Calculations on InSiTe3 (space group P-31m) with DFT (LDA) yield a ΔHf of -0.18 eV per atom.
Calculations on neutral V_Sn in Ag₂CuSe₄Sn (space group I-4) (32-atom simulation cell) with DFT-r2SCAN yield an average outward displacement of the defect's nearest neighbors of -0.210 angstrom and a greatest distance moved by any host atom of 0.271 angstrom.
With PET-OMat-S (machine-learned potential), we obtain for Hf₃N₇Ti₂Zr₂ (space group C2/m) a bulk modulus B of 248 GPa.
Calculations on Rh₂Sn (space group Pnma) with DFT-r2SCAN yield a mean atomic volume of 15.7 Å³ per atom. Experiment gives it a volume of 15.94 Å³/atom (diffraction).
Calculations on CoNi₃Pd (space group R3m) with DFT-PBEsol yield a mean atomic volume of 11.4 Å³ per atom.
Calculations on a neutral Ru vacancy in RuNi6Cu (space group P4/mmm) (32-atom cell) with DFT-r2SCAN yield an electronic DOS in a window of about ±0.4 eV centered on the Fermi energy of 1.013 states/eV per atom, a spin polarization around the Fermi energy of -43.96 %, a cell spin magnetic moment of 20.42 μB and a highest spin moment of any atom of 1.684 μB.
Calculations on Sn substituting for Ga in AgCd2GaTe4 (space group I-42m) (1 in 4) with optB88-vdW (remark: doubtful: it includes the strain energy of another functional's geometry) yield an energy of substitution of 0.86 eV.
Calculations on the (110) CoPdV₂ surface (space group P4/mmm) (d_slab = 3.7 Å) with DFT-r2SCAN yield a γ_surf of 2.54 J m⁻².
With DFT (LDA), we obtain for the (110) surface of Ru4RhPt3 (space group P4mm) (5.7 Å film) an electron work function of 5.23 eV.
Calculations on MgPd6Ag5 (space group Cmmm) with EAM (force field) (remark: doubtful: it relaxed to a cell whose proportions differ from the given one's by over 8%) yield a lowest ω_opt(Γ) (< 0 if imaginary) of 79.12 cm⁻¹.
With DFT-HSE06, we obtain for the (101) Hf₅RhSb₂ surface (space group I4/mcm) (d_slab = 9.8 Å) a calculated bandgap energy of 0.00 eV.
Calculations on BaGa₂Ir (space group R-3m) with HSE12 yield an electronic DOS in a window of about ±0.2 eV centered on the Fermi energy of 0.477 states/eV per atom and an average Fermi velocity of 6.253 10⁵ m/s.
Calculations on Sn_Ga in Al₃GaN₃P (space group Cm) (1 in every 4 substituted) with DFT-HSE06 yield a calculated max. energy gap near EF of 0.584 eV and a calculated gap between the highest occupied and lowest unoccupied levels of 0.000 eV.
With vdW-DF2, we obtain for AlHfInTi (space group I4/mmm) a mean atomic volume of 20.0 Å³ per atom.
Calculations on Pb_Al in AlCaGePt₂ (space group P4/nmm) (x_Pb = 25%) with DFT-HSE06 yield an electronic DOS in a window of about ±0.4 eV centered on the Fermi energy of 0.432 states/eV per atom.
With DFT-r2SCAN, we obtain for the (100) CdPSb surface (space group C2) (d_slab = 4.4 Å) a γ_surf of 0.42 J m⁻².
Calculations on a neutral N-on-C antisite (site 2 of 2) in Ti8C4NO3 (space group R-3m) (32-atom cell) with DFT-HSE06 yield an electronic DOS in a window of about ±0.4 eV centered on the Fermi energy of 0.295 states/eV per atom.
With DFT-r2SCAN, we obtain for OPb₄Sb₂ (space group I4mm) an electronic DOS in a window of about ±0.4 eV centered on the Fermi energy of 0.172 states/eV per atom.
Calculations on the (001) CdGeO₃ surface (space group C2/c) (d_slab = 10.5 Å) with DFT-HSE06 yield a calculated bandgap energy of 2.94 eV.
Calculations on Sb_Ge (site 1 of 5) in C₂Ge₅Si₆Sn (space group P1) (1 in every 10 substituted) with r²SCAN+SOC yield an electronic DOS in a window of about ±0.4 eV centered on the Fermi energy of 0.126 states/eV per atom.
With vdW-DF-cx, we obtain for N_O in CaFO (space group C2/m) (x_N = 25%) a cell spin magnetic moment of 1 μB and a highest spin moment of any atom of 0.638 μB.
Calculations on Pb substituting for In (next to 3 As and 1 Sb) in In3GaAsSb3 (space group R3m) (1 in 12) with r²SCAN+SOC yield an energy of substitution of 1.12 eV.
With DFT-r2SCAN, we obtain for Cu₂PtRuZn (space group C2) a ΔHf of 0.00 eV per atom.
Calculations on the (110) AgS₂Y surface (space group C2/m) (d_slab = 11.5 Å) with DFT (LDA) yield an electron affinity of 3.56 eV.